Simulation summary

When Co4PtRh3 in R3m is calculated with r2SCAN, the density of states within about 0.2 eV of the Fermi energy is 1.074 states/eV per atom, the near-E_F spin polarization is -42.01 % and the highest spin moment of any atom is 2.126 μ_B.
We ran LDA on CdPb2SnTe4 in Imma (Imma-ordered, unlike-pair fraction 62%) (remark: doubtful: it includes the strain energy of another functional's geometry) and found that its ΔE vs. Cmmm order is -15.12 meV per atom.
We ran HSE06 on AlCoMnTa in F-43m and found that its a-axis lattice constant is 5.882 angstrom, its mass density is 10.50 g/cm³, its avg. NN distance r_NN is 2.547 angstrom, its shortest Al–X distance (X in the first shell) is 2.547 angstrom and its distance from Al to its farthest first-shell neighbor is 2.547 angstrom.
We ran PBEsol on Mg2Sc2Li in I4/mmm and found that its stiffness matrix element C33 is 55.56 GPa, its stiffness matrix element C44 is 45.75 GPa, its ν_VRH is 0.257, its longitudinal acoustic velocity (polycrystalline average) is 5.891 km s⁻¹, its polycrystalline shear wave velocity is 3.369 km s⁻¹ and its elastic Debye temperature θ_D is 399.5 K.
When GePtV in P21/m is calculated with PBEsol, the volume per atom is 14.2 A^3/atom.
We ran vdW-DF3-opt2 on RhTi in P4/mmm and found that its volume per atom is 14.7 A^3/atom. Measurements on RhTi (P4/mmm) find a volume of 14.95 Å³/atom (diffraction).
We ran optB88-vdW on Ga5Te6 in C2/m and found that its density of states within about 0.4 eV of the Fermi energy is 0.328 states/eV per atom.
When Ba2AlTaO6 in Fm-3m is calculated with HSE06, the electron band mass is 0.84 m₀.
We ran PBEsol on Os2BC3 in Fmm2 and found that its volume per atom is 9.6 A^3/atom.
When C4F12O5Sb2 in C2/c (at 2 GPa) is calculated with rev-vdW-DF2, the calculated minimum vertical band gap is 4.178 eV.
When Al3Ga2N3P2 in R3m is calculated with r2SCAN, the volume per atom is 14.2 A^3/atom.
When Cd4HgS4Te in Cm (+0.8% biaxial strain in the (001) plane) is calculated with PBEsol, the strain energy is 0.535 meV per atom and the mean in-plane normal stress in the tension-positive convention is 0.475 GPa.
We ran r2SCAN on SSe2Te2Zn5 in P1 (P1-ordered, unlike-pair fraction 50%) and found that its mass density is 5.293 g/cm³, its avg. NN distance r_NN is 2.438 angstrom, its a-axis lattice constant is 7.086 angstrom, its b is 7.087 angstrom and its cell length c is 10.82 angstrom.
When magnesium metagermanate in R3 (under biaxial strain of -3.6% in the (0001) plane) is calculated with PET-OMAD-S+D3(BJ) (machine-learned potential), the strain energy is 34.14 meV per atom and the mean in-plane normal stress in the tension-positive convention is -16.67 GPa.
We ran LAK on Ag3Ba2Sn4Zn in P-4m2 and found that its density of states within about 0.2 eV of the Fermi energy is 0.439 states/eV per atom.
When HfVSi in P-62m is calculated with r²SCAN+SOC, the density of states within about 0.2 eV of the Fermi energy is 0.921 states/eV per atom, the highest spin moment of any atom is 1.216 μ_B and the largest orbital moment magnitude on any atom is 0.072 μ_B.